Computed values

## AgAlO2 (silver aluminate) (Pna21), biaxial ε∥ = +0.5%, (001) plane
PET-MAD-S 1.6+D3(BJ) (machine-learned potential) results
volume: 12.7 Å³ per atom
lab value: unstrained AgAlO2 (Pna21): volume 12.73 Å³/atom (diffraction)

## Al2 Mg3 O8 Si1 (Cm), biaxial ε∥ = +0.5%, (010) plane
PET-MAD-S 1.6+D3(BJ) (machine-learned potential) results
volume: 9.9 Å³ per atom

## Ag2 Cu1 In4 (C2/m), pressurized to 1 GPa
PET-MAD-S 1.6 (machine-learned potential) results
volume: 20.8 Å³ per atom

## C8H6N2O2S4 (P-1)
r2SCAN+D4 results
volume: 12.3 Å³ per atom
lab value: volume 12.81 Å³/atom (298 K, diffraction)

## Cd5 Se1 Sn1 Te5 (Cm)
r²SCAN results
volume: 27.9 Å³ per atom

## Ba2 In1 O1 Sr1 (P4/mmm)
MACE-MPA-0 (machine-learned potential) results
volume: 32.3 Å³ per atom

## Ta3 W1 (Immm)
LDA results
volume: 16.8 Å³ per atom

## As1 Ga5 N2 P2 (C2221)
GGA-PBEsol results
remark: doubtful: it relaxed to a cell whose proportions differ from the given one's by over 8%
volume: 16.5 Å³ per atom